Computed values

- tetragonal N2Nb2Ni in I4/mmm, tetragonal: DFT (r2SCAN) shear modulus 140 GPa, Young's modulus 362 GPa
- KVFeAs2 in I-4m2: DFT (r2SCAN) density 4.44 g/cm³, cohesive energy 3.70 eV/atom, states at Fermi level 0.32 per eV per atom
- pabstite (BaO9Si3Sn): DFT (r2SCAN) volume 13.9 Å³/atom [experimental value: volume = 13.77 Å³/atom (diffraction)]
- trigonal I6Li2Te in P-31m, trigonal: r2SCAN+rVV10 formation energy -0.70 eV/atom